Calculated properties

With RPBE+D3, we obtain for AlB3As4 in P-43m ((001) in-plane biaxial strain of -4.5%, no out-of-plane cell relaxation) an electron effective mass m* of 0.31 m_0.

Calculations on KLiTa2O6 in R32 with SevenNet-l3i5 (machine-learned potential) yield a softest optical mode frequency at q = 0 (negative if unstable) of -152.2 cm⁻¹.

Calculations on Mn2PF in R-3m with PBEsol yield a total magnetic moment per atom of 0.00 Bohr magnetons per atom.

Calculations on an atomically thin sheet of W2Se3Te (biaxial in-plane strain ε = +3.2%) with WC yield an electron effective mass m* of 0.30 m_0.

With r2SCAN+rVV10, we obtain for ZrCl4 in P2/c ((010) in-plane biaxial strain of +2.4%, no out-of-plane cell relaxation) a theoretical bandgap of 4.00 eV.

With PBEsol, we obtain for FePI in Pmn21 (+1% uniaxial strain along [010]) (remark: without LO-TO splitting) a maximum zone-center phonon frequency (no LO-TO splitting) of 398 cm⁻¹.

Calculations on Ag2GaFeTe4 in I-4 with PET-OMat-S (machine-learned potential) yield an atomic volume of 30.7 Å3/atom.

Calculations on Y3Si6N11 in P4bm (under 6 GPa pressure) with MACE-MPA-0+D3(BJ) (machine-learned potential) yield an atomic volume of 11.3 Å3/atom.

Calculations on Al3C2Si in P63/mmc (cell parameters taken from Ti3C2Si) with r2SCAN yield a theoretical bandgap of 0.00 eV.

Calculations on In2Ge4O11 in P-1 with PBE0@PBE yield a theoretical bandgap of 3.60 eV.

Calculations on Nb2O5 in Pmmn with PBEsol yield an a of 3.819 Å, a b lattice parameter of 12.89 Å, a c lattice constant of 3.953 Å, a ρ of 4.536 g/cm³ and a mean NN distance of 1.860 Å. Experimentally, Nb2O5 (phase not stated) has a density of 4.55 g/cm³.

Calculations on MgZn in P-6m2 ((0001) in-plane biaxial strain of +1.5%) with PET-MAD-S 1.6 (machine-learned potential) (remark: without LO-TO splitting) yield a maximum zone-center phonon frequency (no LO-TO splitting) of 257 cm⁻¹.

Calculations on Ge5Si in P3m1 with HSE06 yield a theoretical smallest direct gap of 1.005 eV.

With PET-MAD-S 1.6+D3(BJ) (machine-learned potential), we obtain for NaPF4 in R-3m an atomic volume of 11.8 Å3/atom.

With PBEsol, we obtain for MnFe6Pt in P4/mmm (+0.5% uniaxial strain along [110]) an atomic volume of 11.7 Å3/atom.

Calculations on Sr2RuSnO6 in P4/mmm with PBE yield a ΔH_f of -1.93 eV/atom.

Calculations on VN in P63mc (on the lattice of AlN) with PET-MAD-S 1.6 (machine-learned potential) (remark: without LO-TO splitting) yield a maximum zone-center phonon frequency (no LO-TO splitting) of 569 cm⁻¹.

With PET-OMAD-S (machine-learned potential), we obtain for Nb3W3Zn4 in Amm2 an incompressibility of 205 GPa.

Calculations on RuAl2 in I4/mmm ((001) in-plane biaxial strain of +1%, no out-of-plane cell relaxation) with PBE (remark: without LO-TO splitting) yield a maximum zone-center phonon frequency (no LO-TO splitting) of 432 cm⁻¹.

Calculations on SnGeSi2O8 in C2 ((010) in-plane biaxial strain of +2%) with r2SCAN yield an a of 7.257 Å, a b lattice parameter of 7.044 Å, a c lattice constant of 7.327 Å, a ρ of 3.330 g/cm³, a mean NN distance of 1.660 Å and a smallest first-neighbour distance of silicon of 1.622 Å.

With WC, we obtain for MnCo2Ge in Fm-3m a total magnetic moment per atom of 1.25 Bohr magnetons per atom. Measurements on MnCo2Ge (Fm-3m) find a saturation moment per atom of 1.27 μB (magnetisation measurement).

Calculations on TaNbV2N4 in Pmm2 (+1% biaxial strain in the (001) plane) with PBE yield a theoretical bandgap of 0.00 eV.

With PBEsol, we obtain for In2GaAlP4 in Cm ((001) in-plane biaxial strain of -3%) (remark: without LO-TO splitting) a maximum zone-center phonon frequency (no LO-TO splitting) of 450 cm⁻¹.

With PBE, we obtain for In2TlAlSb4 in P-4m2 a ΔH_f of -0.06 eV/atom.

With PBEsol, we obtain for ScBi2FeO6 in C2/m (cell parameters taken from RuBi2FeO6) a mean NN distance of 1.983 Å and an average of the 6 shortest interatomic distances from the Sc site of 2.005 Å.

With LDA, we obtain for LiFeF3 in Cmc21 ((001) in-plane biaxial strain of +2.4%, no out-of-plane cell relaxation) a mean NN distance of 1.939 Å, a smallest first-neighbour distance of fluorine of 1.881 Å and a longest F–X distance (X = first-shell neighbor) of 2.124 Å.

Calculations on PdNi2 in P-3m1 with r2SCAN (remark: doubtful: it includes the strain energy of another functional's geometry) yield a ΔH_f of 0.08 eV/atom.

With PBEsol, we obtain for Sr2TiSnO6 in Amm2 a ρ of 5.739 g/cm³, a mean NN distance of 2.091 Å, an a of 7.923 Å, a b lattice parameter of 5.646 Å, a c lattice constant of 5.664 Å and an average of the 12 shortest interatomic distances from the Sr site of 2.820 Å.

Calculations on YMn2O4 in C2/c ((001) in-plane biaxial strain of +1%) with PBE (remark: not the ground state) yield a hole eff. mass (directional harmonic avg.) of 1.877 m_0, a maximum local spin moment of 4.394 μ_B, a strain energy per atom of 1.634 meV/atom and a direction-averaged in-plane stress σ_ip (positive for tension) of 2.128 GPa.

Calculations on cubic PbTiO3 (optimization started from an orthorhombic Pmmm cell) with r2SCAN yield an atomic volume of 12.2 Å3/atom. In experiments on PbTiO3 (P4mm), the volume is 12.62 Å³/atom (298 K, diffraction).

With r2SCAN, we obtain for Ge2ZrTiO6 in P4mm an electron effective mass m* of 0.44 m_0.

With PBEsol, we obtain for BaSr2Ti3O9 in P4/mmm (+1.5% uniaxial strain along [110]) an electron effective mass m* of 0.55 m_0.